DFT results

Calculations on ZnGeP2 [I-42d] (on the lattice of ZnGeAs2) with PET-OMAD-S+D3(BJ) (machine-learned potential) yield a lowest zone-center optical phonon frequency (negative if imaginary) of 102.5 cm^-1. Calculations on Na2PbSnCl6 [R3, rhombohedral] with PBEsol yield a volume of 28.0 Å³ per atom. With r2SCAN, we obtain for KMgBO3 [C2/c, monoclinic] an ε(0) of 7.0. With PET-OMat-S (machine-learned potential), we obtain for CaMg3Sb2N6 [P1, triclinic] a lowest zone-center optical phonon frequency (negative if imaginary) of 132.5 cm^-1. Calculations on La2Pb2SO3Cl2 [Pm, monoclinic] with HSE12 yield a computed bandgap of 3.93 eV. Calculations on Ti2Ta5Mo [I4/mmm, tetragonal] with LDA+SOC yield a computed bandgap of 0.00 eV. Calculations on La2AuGe [Amm2, orthorhombic] with PBEsol yield a density of electronic states g(E) within roughly 0.2 eV on either side of the Fermi level of 0.848 states/eV per atom, a Fermi-surface average of vF of 2.448 10⁵ m/s, a shear modulus (VRH average) of 25.78 GPa, an aggregate Young's modulus Y (VRH) of 68.62 GPa, a direction-averaged Drude plasma frequency of 2.703 eV and an orientation-averaged ρλ product of 20.20 10⁻¹⁶ Ω m². Calculations on MoNiAl [P-6m2] with RPA@r2SCAN (remark: doubtful: it includes the strain energy of another functional's geometry) yield an E_f of -0.07 eV atom⁻¹. With LDA, we obtain for Ag2CuSn [Pmmm] a density of electronic states g(E) within roughly 0.2 eV on either side of the Fermi level of 0.296 states/eV per atom and a Fermi-surface average of vF of 11.22 10⁵ m/s. Calculations on Ti2NbSi2 [P4/mbm] with SevenNet-l3i5 (machine-learned potential) yield an E_f of -0.75 eV atom⁻¹. Calculations on Cs3Au2I [P4/mmm] with r2SCAN yield an ε(0) of 7.9. With WC, we obtain for Au5Pd [P4/mmm, tetragonal] a density of electronic states g(E) within roughly 0.2 eV on either side of the Fermi level of 0.344 states/eV per atom. With rev-vdW-DF2, we obtain for Hg4Se3Te [Cm, monoclinic] an E_f of -0.11 eV atom⁻¹. With PBEsol, we obtain for Pt4Sn3SiS4 [P1, triclinic] an electron effective mass m* of 0.23 m_0. With MACE-MPA-0 (machine-learned potential), we obtain for KSeBiS [Cm, monoclinic] an E_f of -0.75 eV atom⁻¹. With PBEsol, we obtain for Ru2Rh4In5Ga [I4mm, tetragonal] (uniaxial [110] strain of +2%) (remark: without LO-TO splitting) a maximum zone-center phonon frequency (no LO-TO splitting) of 232 cm^-1. Calculations on Al8P5Sb3 [Pm, monoclinic] (biaxially strained by +2.25% in the (010) plane) with B1WC yield a computed bandgap of 1.05 eV. Calculations on Be2Zn2TeSe3 [Pm] (+2% biaxial strain in the (100) plane) with PET-MAD-S 1.6 (machine-learned potential) yield a volume of 21.9 Å³ per atom. Calculations on Cd4Al [Immm, orthorhombic] with PET-OMAD-S (machine-learned potential) (remark: without LO-TO splitting) yield a maximum zone-center phonon frequency (no LO-TO splitting) of 177 cm^-1. With EAM (force field), we obtain for Fe2PtPd [P4/mmm] (+2.4% biaxial strain in the (001) plane) a volume of 12.9 Å³ per atom. Calculations on FeCd2Ag [P4/mmm] (+1% biaxial strain in the (001) plane) with PBEsol+DMFT yield a highest long-lived on-site d-electron moment in the paramagnetic (PM) phase of 2.265 μ_B and a largest instantaneous d-shell magnetic moment of 2.512 μ_B. With LDA, we obtain for LuCN2F [Cmcm, orthorhombic] an E_f of -1.83 eV atom⁻¹. With r2SCAN, we obtain for Ti2Nb4CN5 [P3m1, trigonal] a volume of 10.6 Å³ per atom. Calculations on Sc8CoIr [P-1, triclinic] with BLYP (remark: doubtful: it includes the strain energy of another functional's geometry) yield a mixing energy relative to Sc4Co and Sc4Ir in the I4/m structure of -1.777 meV/atom. With PBEsol, we obtain for RbSr2TaO5 [Immm, orthorhombic] a shear modulus (VRH average) of 53.89 GPa, an aggregate Young's modulus Y (VRH) of 138.0 GPa, a Poisson's ratio (Voigt–Reuss–Hill average) of 0.280, an aggregate compressional wave velocity VP of 5.388 km/s and a polycrystalline shear wave velocity of 2.977 km/s. With r2SCAN+SOC, we obtain for HfInSn [Cmcm, orthorhombic] a volume of 22.2 Å³ per atom. Calculations on BaAg2Sn2 [I4/mmm, tetragonal] (biaxially strained by +0.75% in the (100) plane) with PET-OMAD-S (machine-learned potential) yield a volume of 26.2 Å³ per atom. Measurements on unstrained BaAg2Sn2 (I4/mmm) find a volume of 26.26 Å³/atom (diffraction). Calculations on Fe2Al [I4/mcm, tetragonal] with r2SCAN yield a volume of 13.0 Å³ per atom. With r2SCAN, we obtain for dicalcium germanate (Ca2GeO4) [Fddd, orthorhombic] an E_f of -2.78 eV atom⁻¹. Calculations on Pd6CuAu2Zn3 [Cmmm] (at 20 GPa) with r2SCAN yield a lowest zone-center optical phonon frequency (negative if imaginary) of 89.60 cm^-1. With HSE06+BSE, we obtain for NaMg2AlS4 [I-42m] a n_BSE(589 nm) of 2.246. Calculations on AgScSe2 [R-3m] with HSE06 (remark: without LO-TO splitting) yield a maximum zone-center phonon frequency (no LO-TO splitting) of 262 cm^-1.